r2SCAN run on Be2SnSiAs4 (space group I-4) finished: calculated direct band gap = 1.39 eV
HSE06 run on KTeOF5 (space group P4/nmm) finished: calculated direct band gap = 5.34 eV, bandgap calculated with spin–orbit coupling (SOC) = 5.32 eV
r2SCAN run on SrLaSc3RuSn2 (space group P4/mmm) finished: E_f = -0.73 eV per atom
r2SCAN run on AcOCl (space group P4/nmm) finished: volume = 21.6 Å³/atom [observed: volume 21.31 Å³/atom (diffraction)]